DFT results

## Co₃NiPt₅ (I4mm)
r²SCAN results
site magnetic moment (max.): 2.23 μB
magnetisation μ_0M: 0.86 T
magnitude of the spin polarisation of the Fermi-level density of states: 63 %
E(lowest non-FM order) − E(FM): 8 meV per magnetic atom

## tetragonal Mo2B (I4/mcm)
r²SCAN results
formation energy: -0.33 eV atom⁻¹
lab value: formation enthalpy -25.5 kcal/mol, or -0.369 eV/atom (298 K)

## B₈Cd₄SnZr₅ (R3m)
r²SCAN results
total magnetic moment per atom: 0.00 Bohr magnetons per atom

## Bi₅O₁₂Y₃ (I2₁3)
r2SCAN+U results
total magnetic moment per atom: 0.00 Bohr magnetons per atom

## AsS₂Ta (P3̄m1)
r²SCAN results
remark: the magnetic order is undecided
site magnetic moment (max.): 0.30 μB
magnetisation μ_0M: 0.09 T
magnitude of the spin polarisation of the Fermi-level density of states: 59 %
E(lowest non-FM order) − E(FM): 0.0 meV per magnetic atom

## AsO₄₇Zr₂₄ (P1)
r²SCAN results
site magnetic moment (max.): 0.30 μB
magnetisation μ_0M: 0.00 T
E(lowest non-FM order) − E(FM): -21 meV per magnetic atom

## B₂NdO₆Sc (R3̄)
r2SCAN, of the electrons alone, at long wavelengths results
optical birefringence: 0.088
refr. index: 1.852

## MgO₁₀Ti₅ (P2₁/m)
r²SCAN results
G-modulus: 73 GPa
elastic modulus: 193 GPa

## C₂TaZr (P6₃/mmc), (101̄1) face
r²SCAN results
WF: 3.80 eV

## MgO₄SiZn (Pnma)
HSEsol results
formation energy: -2.60 eV atom⁻¹

## NaAl(CO₃)(OH)₂ (dihydroxyaluminum sodium carbonate) (Imma)
r²SCAN results
formation energy: -1.97 eV atom⁻¹
lab value: formation enthalpy -1963 kJ/mol (powder, 298 K, HCl solution calorimetry)

## La16PtIr15O48 (P-1)
r²SCAN results
mean atomic volume: 12.8 Å^3/atom

## H₂MgMoN₄W (P3m1)
r2SCAN+rVV10 results
compression modulus: 134 GPa

## CaMgSnTe₃ (P3m1)
HSE06 results
calculated minimum direct energy gap: 1.54 eV
calculated energy gap including spin-orbit interaction: 1.07 eV

## Br₂Ge₃I₄ (Fdd2), Te replacing I
the study of a defect in DD-RSH-CAM (with r2SCAN+rVV10's lattice and size correction) results
donor ionisation energy E_C − E_D calculated with DD-RSH-CAM: 2.41 eV
DD-RSH-CAM acceptor ionisation energy of the defect, measured from the valence band edge: 0.64 eV
distance of the deepest charge transition level from the closer band edge, calculated with DD-RSH-CAM: 0.64 eV

## CdPtO2(OH)2 (C2/m)
r2SCAN+rVV10 results
total magnetic moment per atom: 0.00 Bohr magnetons per atom